First-principles data

formula	space group	measured	functional	remark	magnetic moment per atom [μ_B/atom]
Th$_6$GdCe$_2$	I4mm, tetragonal	-	r2SCAN meta-GGA	-	0.94
TaCsAs$_2$	I$\bar{4}$2d, tetragonal	-	r²SCAN+rVV10	-	0.00
SnRb$_2$O$_2$F$_2$	I4/mmm, tetragonal	-	r2SCAN meta-GGA	-	0.00
AuCsO$_2$	Cmcm, orthorhombic	-	DFT (PBE)	-	0.00
TlPd$_2$Na	P6$_3$/mmc, hexagonal	-	r2SCAN meta-GGA	-	0.00
Ni$_2$MgO$_4$	I4$_1$/amd, tetragonal	-	r2SCAN meta-GGA	-	0.29
CaLi$_2$GeO$_4$	I$\bar{4}$2m, tetragonal	-	HSEsol	-	0.00
Al$_4$RhNi	R$\bar{3}$m, rhombohedral	-	DFT (PBE)	-	0.00
SnNiMn	F$\bar{4}$3m, cubic	-	r²SCAN+rVV10	-	1.23
Hf$_2$GeH$_4$	I4/mcm, tetragonal	-	DFT (PBE)	-	0.00
CsBiSI2	P21/m	-	r2SCAN meta-GGA	-	0.00
MnPtSi	Pnma	saturation moment per atom = 1 μB (orthorhombic TiNiSi-type, in a saturating field, 2 K, pulsed-field magnetisation up to 600 kOe)	r2SCAN meta-GGA	-	1.17
U$_2$PbO$_4$Cl$_4$	P2$_1$/m, monoclinic	-	r²SCAN+rVV10	the magnetic order is undecided	0.00
Ni$_4$Hf$_3$Si$_4$	Immm, orthorhombic	-	DFT (PBE)	-	0.00
PtMnY	P$\bar{6}$2m, hexagonal	-	r2SCAN meta-GGA	-	0.00
HgCuSeBr	Pmma, orthorhombic	-	DFT (PBE)	-	0.00
ThCa$_2$Br$_6$	P3m1, trigonal	-	r²SCAN+rVV10	-	0.00
Au$_2$YLaGe$_2$	P$\bar{6}$m2, hexagonal	-	r2SCAN meta-GGA	-	0.00
CoNiAlSi2	P3m1	-	r2SCAN meta-GGA	-	0.00
FeLi$_2$F$_4$	Cmmm, orthorhombic	-	DFT (PBE)	-	0.00
BeLi$_7$B$_3$N$_6$	C2, monoclinic	-	r²SCAN+rVV10	-	0.00
CsRuO3F3	R3	-	r²SCAN+rVV10	-	0.00
Zr2FeCoSb2	P-4m2	-	r2SCAN meta-GGA	-	0.00
ordered Rb$_{0.7}$K$_{0.3}$Cl	Cm, monoclinic	-	r²SCAN+rVV10	-	0.00